crystal; symmetry; system; functional; remark; result; experiment
ZrO2; No. 60; -; N12; -; V/N 12 A^3/atom; ZrO2 (P21/c): volume 11.70 Å³/atom (diffraction)
perovskite ScYO3; -; -; HSE; -; "theoretical smallest valence-to-conduction band gap at the same k-point 6.308 eV; median of the optical transition energies 10.26 eV"; -
Al5Co6Nb; No. 65; -; HSE; doubtful; V/N 12 A^3/atom; -
InB4N5; Imm2; -; GFN1-xTB (tight binding); doubtful: it relaxed to a cell whose proportions differ from the given one's by over 8%; V/N 8 A^3/atom; -
GaSrBO4; No. 62; -; r²SCAN; -; direction-averaged hole mass m_h (harmonic mean) 1.956 m₀; -
RuCrBr6; No. 12; -; vdW-DF2; doubtful: it includes the strain energy of another functional's geometry; heat of formation -0.7 eV/atom; -
AlFe2Ti; No. 123; -0.75% biaxial strain in the (100) plane; r²SCAN; without LO-TO splitting; highest Γ-point phonon frequency 333 cm⁻¹; -
TlGaF6; R-3; +3% biaxial strain in the (0001) plane; GGA-PBEsol; doubtful; direction-averaged hole mass m_h (harmonic mean) 2.876 m₀; -
SiSn; No. 164; -2% uniaxial strain along [11-20]; GGA-PBEsol; doubtful: the gap is so narrow that the bands may be crossed or inverted; theoretical bandgap energy 0.0 eV; -
In2PbO4; No. 227; on the lattice of CaIn2O4; GGA-PBEsol; -; "Voigt–Reuss–Hill shear modulus 20.02 GPa; aggregate Young's modulus Y (VRH) 57.80 GPa; elastic constant C11 192.5 GPa; elastic constant C12 158.7 GPa; elastic constant C44 22.39 GPa"; -
ZrHf2Se6; No. 148; -; GW (G0W0@HSE06); -; theoretical bandgap energy 1.4 eV; -
Cu2V; No. 71; -; LDA; -; "density of electronic states g(E) within roughly 0.2 eV on either side of the Fermi level 0.768 states/eV per atom; average band velocity magnitude at E_F 2.560 10⁵ m/s"; -
Kr; No. 225; at 8 GPa; HISS; -; "theoretical smallest valence-to-conduction band gap at the same k-point 9.900 eV; direction-averaged hole mass m_h (harmonic mean) 0.914 m₀"; Kr (solid, Fm-3m) at ambient pressure: band gap 11.6 eV (single crystal)
AlInZn3Se6; No. 146; +1.5% biaxial strain in the (0001) plane; MVS; -; average electron effective mass 0.21 m₀; -
CoUPbBaO6; No. 129; -; TM; doubtful: it includes the strain energy of another functional's geometry; total energy with respect to the F-43m-ordered phase 73.92 meV atom⁻¹; -
GaMgB4; No. 71; -; GGA-PBEsol; -; heat of formation 0.1 eV/atom; -
VFeCu4; Cmmm; -; GGA-PBEsol; doubtful; incompressibility 167 GPa; -
N; P-1; +0.75% uniaxial strain along [010]; rev-vdW-DF2; -; "strain energy -0.047 meV atom⁻¹; uniaxial stress σ (positive in tension) 0.022 GPa"; -
Mg4ZnS5; R-3m; -; GGA-PBEsol; -; heat of formation -1.3 eV/atom; -
InScY6N8; No. 10; -; SCAN; -; theoretical bandgap energy 0.9 eV; -
V3CP; No. 63; +1% biaxial strain in the (001) plane; r²SCAN; -; V/N 11 A^3/atom; -
GaAlLi2K4P4; No. 23; -; r²SCAN; -; direction-averaged hole mass m_h (harmonic mean) 1.976 m₀; -
PbHfMg2; No. 123; +4.5% shear strain between [100] and [001]; HISS; -; "density of electronic states g(E) within roughly 0.2 eV on either side of the Fermi level 0.342 states/eV per atom; average band velocity magnitude at E_F 7.383 10⁵ m/s; strain energy 7.126 meV atom⁻¹; shear stress σ_s 2.254 GPa"; -
ZnIr2Ge; Fm-3m; -; GW (G0W0@PBEsol); -; theoretical bandgap energy 0.0 eV; -
Mn2Co4SiGe; P4/mmm; +2% biaxial strain in the (001) plane, other dimensions held; MACE-MPA-0 (machine-learned potential); -; "strain energy 11.26 meV atom⁻¹; average in-plane stress (tensile positive) 7.553 GPa"; -
LiNbO3-type TiZnO3; -; -; DD-r²SCANH; -; theoretical bandgap energy 4.9 eV; TiZnO3 (R-3): band gap 3.06 eV
Bi2LuLi3; No. 164; -; GGA-PBEsol; -; "density ρ 7.940 g/cc; mean nearest-neighbour distance 2.830 Å; lattice parameter a 4.576 Å; cell length c 7.078 Å; average of the 14 shortest interatomic distances from the Lu site 3.398 Å"; -
WMoTa2Si2C6; No. 8; +1.2% biaxial strain in the (001) plane; GGA-PBEsol; -; "density of electronic states g(E) within roughly 0.4 eV on either side of the Fermi level 0.408 states/eV per atom; strain energy 3.651 meV atom⁻¹; average in-plane stress (tensile positive) 3.976 GPa"; -
BaLaCuS3; Cmcm; -; r²SCAN; -; "density ρ 4.786 g/cc; mean nearest-neighbour distance 2.580 Å; lattice parameter a 4.147 Å; lattice parameter b 13.50 Å; cell length c 10.81 Å; average of the 6 shortest interatomic distances from the La site 2.872 Å"; -
Co4Mn3Si; No. 139; -; PET-OMat-S (machine-learned potential); without LO-TO splitting; highest Γ-point phonon frequency 338 cm⁻¹; -
PtMoHfS6; No. 8; -; rVV10; -; V/N 20 A^3/atom; -
Hf2LiN3; No. 164; -; HSE; -; average electron effective mass 0.58 m₀; -